potassium cadmium arsenide (K₄CdAs₂) (R3̄m, #166) was studied in DFT (PBEsol), where its mass density equals 2.647 g/cm³, its average nearest-neighbor distance ⟨d_NN⟩ equals 2.977 angstrom, its unit-cell parameter a equals 5.737 angstrom, its lattice constant c equals 27.64 angstrom and its Cd-site bond length averaged over the 2 nearest neighbours equals 2.479 angstrom. In experiments on K4CdAs2 (R-3m), a = 5.797, c = 27.724 Å (diffraction structure determination).